DFT results

derived from HSE06, and from the study of doping limits (r2SCAN+rVV10, against HSE06's band edges) gives orthorhombic CuGePS (Pca2_1) a separation of the n-type and p-type Fermi-level pinning energies of 1.64 eV.

G₀W₀@r2SCAN, before the exciton gives monoclinic Ca7HgHf12O32 (Cm) a computed fundamental gap from G0W0 without electron–hole interaction of 5.28 eV.

G0W0 with spin-orbit coupling predicts that monoclinic As4S4 (C2/c) has a computed energy band gap of 2.88 eV. Measurements on As4S4 (P21/c) find a band gap of 2.4 eV (single crystal, photoconductivity threshold).

r2SCAN predicts that orthorhombic RbGd2CuS4 (Cmcm) has a ΔE_f of -1.89 eV/atom.

r2SCAN gives orthorhombic K2NiAs2 (Cmcm) a net magnetic moment μ of 0.00 μB per atom.

PBE0 with 6% exact exchange predicts that orthorhombic PtGeS (Pca2_1) (share: 6) has an E_g (PBE0, α = 6%) of 1.06 eV.

r2SCAN predicts that tetragonal Er2GeS (I4_1/amd) (remark: 4f moments left out) has a net magnetic moment μ of 0.00 μB per atom.

r2SCAN gives olivine-type Mn2SiS4 (Pnma) a mass density of 3.21 g/cm^3, an E_compound − E_competing phases of -5 meV atom⁻¹ and a cohesive energy E_c of 4.25 eV/atom. When Mn2SiS4 (phase not stated) is measured, the density is 3.157 g/cm³ (single crystal, orthorhombic, X-ray density).